First-principles data

rhombohedral W2PbTl2O8 in No. 166 by r2SCAN+rVV10 (remark: without LO-TO splitting) => highest-frequency Γ mode without LO–TO splitting 953 cm⁻¹
hexagonal Bi2Ge3O9 in No. 176 by r²SCAN (remark: without LO-TO splitting) => highest-frequency Γ mode without LO–TO splitting 888 cm⁻¹
monoclinic AlLi3F6 in No. 5 by r²SCAN (remark: without LO-TO splitting) => highest-frequency Γ mode without LO–TO splitting 633 cm⁻¹
orthorhombic BeKAs in No. 63 by HSE (remark: without LO-TO splitting) => highest-frequency Γ mode without LO–TO splitting 665 cm⁻¹
monoclinic V2ZrO6F2 in No. 12 by r2SCAN+rVV10 (remark: without LO-TO splitting) => highest-frequency Γ mode without LO–TO splitting 1017 cm⁻¹
orthorhombic BePbF4 in No. 62 by r²SCAN (remark: without LO-TO splitting) => highest-frequency Γ mode without LO–TO splitting 922 cm⁻¹
monoclinic ordered Hg0.5Cd0.5O in No. 12 by r2SCAN+D4 (remark: without LO-TO splitting) => highest-frequency Γ mode without LO–TO splitting 624 cm⁻¹
trigonal ZnAgLaAsP in No. 156 by r²SCAN (remark: without LO-TO splitting) => highest-frequency Γ mode without LO–TO splitting 252 cm⁻¹
rhombohedral ScAgTe2 in No. 166 by r2SCAN+rVV10 (remark: without LO-TO splitting) => highest-frequency Γ mode without LO–TO splitting 226 cm⁻¹
delafossite InCuO2 in No. 166 by HSE (remark: without LO-TO splitting) => highest-frequency Γ mode without LO–TO splitting 675 cm⁻¹; vs experimental value: highest zone-centre phonon = 678 cm⁻¹ (3-layer polytype, powder, Raman)
Cu6SnWSe8 in F-43m by r²SCAN (remark: without LO-TO splitting) => highest-frequency Γ mode without LO–TO splitting 288 cm⁻¹
rhombohedral HfMgF6 in No. 148 by r²SCAN (remark: without LO-TO splitting) => highest-frequency Γ mode without LO–TO splitting 659 cm⁻¹
monoclinic Na4BN5 in No. 10 by r²SCAN (remark: without LO-TO splitting) => highest-frequency Γ mode without LO–TO splitting 2157 cm⁻¹
rhombohedral BaNa2Rb2P2 in No. 166 by r2SCAN+rVV10 (remark: without LO-TO splitting) => highest-frequency Γ mode without LO–TO splitting 213 cm⁻¹
orthorhombic Na2PoTe in No. 63 by r2SCAN+rVV10 (remark: without LO-TO splitting) => highest-frequency Γ mode without LO–TO splitting 201 cm⁻¹
tetragonal RbCl5 in No. 139 by r2SCAN+rVV10 (remark: without LO-TO splitting) => highest-frequency Γ mode without LO–TO splitting 479 cm⁻¹
SrZn2As2 in P-3m1 by r²SCAN (remark: without LO-TO splitting) => highest-frequency Γ mode without LO–TO splitting 193 cm⁻¹
rhombohedral GeSe in No. 160 by r2SCAN+rVV10 (remark: without LO-TO splitting) => highest-frequency Γ mode without LO–TO splitting 175 cm⁻¹; vs experimental value: GeSe (gamma, hexagonal layered, P63mc): highest zone-centre phonon = 269 cm⁻¹ (Raman spectroscopy)
trigonal Zr2Li3NaN4 in No. 164 by r²SCAN (remark: without LO-TO splitting) => highest-frequency Γ mode without LO–TO splitting 662 cm⁻¹
orthorhombic SnPb2F6 in No. 39 by r2SCAN+rVV10 (remark: without LO-TO splitting) => highest-frequency Γ mode without LO–TO splitting 418 cm⁻¹
orthorhombic PO2 in No. 62 by HSE (remark: without LO-TO splitting) => highest-frequency Γ mode without LO–TO splitting 1344 cm⁻¹
orthorhombic Li2SO4 in No. 70 by GGA-PBEsol (remark: without LO-TO splitting) => highest-frequency Γ mode without LO–TO splitting 1139 cm⁻¹; vs experimental value: Li2SO4 (P21/c): highest zone-centre phonon = 1194 cm⁻¹ (Raman)
PbBrCl in P4/nmm by r2SCAN+rVV10 (remark: without LO-TO splitting) => highest-frequency Γ mode without LO–TO splitting 233 cm⁻¹
tetragonal Ga2PdSe4 in No. 87 by r2SCAN+rVV10 (remark: without LO-TO splitting) => highest-frequency Γ mode without LO–TO splitting 290 cm⁻¹
monoclinic AlSrSiN3 in No. 9 by r²SCAN (remark: without LO-TO splitting) => highest-frequency Γ mode without LO–TO splitting 954 cm⁻¹
hexagonal Li2O2 in No. 187 by r²SCAN (remark: without LO-TO splitting) => highest-frequency Γ mode without LO–TO splitting 841 cm⁻¹; vs experimental value: Li2O2 (P63/mmc): highest zone-centre phonon = 790 cm⁻¹ (powder, Raman)
Nb2O5 in C2 by r²SCAN (remark: without LO-TO splitting) => highest-frequency Γ mode without LO–TO splitting 1002 cm⁻¹; vs experimental value: Nb2O5 (H, P2/m): highest zone-centre phonon = 995 cm⁻¹ (298 K)
hexagonal Pb2BaI6 in No. 189 by r2SCAN+rVV10 (remark: without LO-TO splitting) => highest-frequency Γ mode without LO–TO splitting 121 cm⁻¹
triclinic Te3O7 in No. 2 by r2SCAN+rVV10 (remark: without LO-TO splitting) => highest-frequency Γ mode without LO–TO splitting 822 cm⁻¹
monoclinic V2NbAlO9 in No. 12 by r²SCAN (remark: without LO-TO splitting) => highest-frequency Γ mode without LO–TO splitting 1040 cm⁻¹
TlInS2-III in P63/mmc by r2SCAN+rVV10 (remark: without LO-TO splitting) => highest-frequency Γ mode without LO–TO splitting 294 cm⁻¹
rhombohedral NaBe2BO3F2 in No. 167 by r2SCAN+rVV10 (remark: without LO-TO splitting) => highest-frequency Γ mode without LO–TO splitting 1310 cm⁻¹